DFT results

Calculations on LiAg3Br4 (C2/m) with MACE-MPA-0 (machine-learned potential) yield a volume per atom of 24.3 Å³/atom.

Calculations on InGa₃O₆ (Cm, #8) with DFT (PBE) yield a volume per atom of 11.9 Å³/atom.

With r2SCAN meta-GGA, we obtain for delta-niobium nitride a volume per atom of 10.7 Å³/atom. In experiments on it, the volume is 10.57 Å³/atom (diffraction).

Calculations on TaSnS₂Se₂ (P3m1, #156) (ε_biax = -0.8% in the (0001) plane) with optB88-vdW yield a volume per atom of 23.0 Å³/atom.

Calculations on PtPd₃Si₄ (P4mm, #99) with DFT (PBE) yield a volume per atom of 14.6 Å³/atom.

Calculations on scheelite-type zirconium germanate (uniaxially strained by +1.5% along [001]) with rigid-ion Morse (force field) yield a volume per atom of 10.6 Å³/atom. Measurements on unstrained ZrGeO4 (I41/a) find a volume of 10.41 Å³/atom (diffraction).

With DFT (PBE), we obtain for HgZnSe₂ (P3m1, #156) a volume per atom of 27.1 Å³/atom.

Calculations on Bi₆Te₅Se (P3m1, #156) (uniaxially strained by +1% along [11̄00]) with GFN1-xTB (tight binding) yield a volume per atom of 30.1 Å³/atom.

With DFT (PBEsol), we obtain for Mg₄CuGaO₆ (P2/m, #10) a volume per atom of 9.6 Å³/atom.

Calculations on WMo (Cmm2) with CHGNet 0.3.0 (machine-learned potential) yield a volume per atom of 16.1 Å³/atom.

Calculations on KNaZn₂F₆ (Fm3̄m, #225) (external pressure of 12 GPa) with PBE+D3(BJ) yield a volume per atom of 11.9 Å³/atom.

With DFT (PBEsol), we obtain for HfTa₃O₈ (R3̄, #148) a volume per atom of 10.8 Å³/atom.

With rev-vdW-DF2, we obtain for CdPSe₃ (R3̄, #148) (ε_biax = -1% in the (0001) plane) a volume per atom of 24.6 Å³/atom.

With PET-OMat-S (machine-learned potential), we obtain for MnFe₂Co (Imm2, #44) a volume per atom of 11.4 Å³/atom.

Calculations on AlB₃N₄ (P4̄m2, #115) (ε_biax = +3% in the (110) plane) with DFT (PBE) yield a volume per atom of 7.3 Å³/atom.

Calculations on NaInS₂ (R3̄m, #166) (ε_biax = +1% in the (0001) plane) with DFT-LDA yield a volume per atom of 20.1 Å³/atom. In experiments on unstrained NaInS2 (R-3m), the volume is 20.76 Å³/atom (diffraction).

With r2SCAN meta-GGA, we obtain for MoHfCN (I4̄m2, #119) a volume per atom of 11.2 Å³/atom.

Calculations on cubic aluminum arsenide (uniaxially strained by -1.5% along [111]) with MACE-MPA-0 (machine-learned potential) yield a volume per atom of 23.2 Å³/atom. When unstrained AlAs (F-43m) is measured, the volume is 22.67 Å³/atom (diffraction).

With DFT (PBE), we obtain for Ni₂OS (R3̄m, #166) a volume per atom of 11.2 Å³/atom.

With r2SCAN+rVV10, we obtain for SnSi₂Ge₃ (P3m1, #156) a volume per atom of 23.6 Å³/atom.

With rev-vdW-DF2, we obtain for WMo₃Se₂Te₆ (Cm, #8) a volume per atom of 24.3 Å³/atom.

Calculations on Pb₄Cd₄S₇Se (Cm, #8) (uniaxially strained by +1.2% along [001]) with PET-MAD-S 1.6 (machine-learned potential) yield a volume per atom of 29.2 Å³/atom.

Calculations on Hf₂TiN₃ (C2/m, #12) (C2/m ordering) with PET-OMAD-S (machine-learned potential) yield a volume per atom of 10.7 Å³/atom.

With DFT (PBEsol), we obtain for TiMoN₂ (P3̄m1, #164) a volume per atom of 9.6 Å³/atom.

With DFT (PBE), we obtain for GaAl₂AsSb₂ (P3m1, #156) a volume per atom of 27.9 Å³/atom.

With PET-MAD-S 1.6 (machine-learned potential), we obtain for CsCl-type cesium hydride (Pm3̄m, #221) a volume per atom of 27.9 Å³/atom. In experiments on CsH (Fm-3m), the volume is 32.40 Å³/atom (diffraction).

With MACE-MPA-0+D3(BJ) (machine-learned potential), we obtain for Ba₂Zr₆BCl₁₇ (I4/m, #87) (external pressure of 1 GPa) a volume per atom of 24.3 Å³/atom. When Ba2Zr6BCl17 (I4/m) at ambient pressure is measured, the volume is 25.01 Å³/atom (diffraction).

With MACE-MPA-0 (machine-learned potential), we obtain for GaAl (R3̄m, #166) (ε_biax = +1.5% in the (101̄0) plane) a volume per atom of 17.5 Å³/atom.

Calculations on SrCaMn₂O₅ (Pmmm, #47) with MACE-MPA-0 (machine-learned potential) yield a volume per atom of 12.9 Å³/atom.

With DFT (PBEsol), we obtain for HfTi₄N₅ (I4/m, #87) (ε_biax = -3% in the (100) plane) a volume per atom of 9.4 Å³/atom.

With DFT (PBE), we obtain for InGaAlAs₃ (Imm2, #44) a volume per atom of 25.5 Å³/atom.

With PET-OMat-S+D3(BJ) (machine-learned potential), we obtain for SiO2 (P213) a volume per atom of 14.5 Å³/atom. Experimentally, it has a volume of 15.29 Å³/atom (diffraction).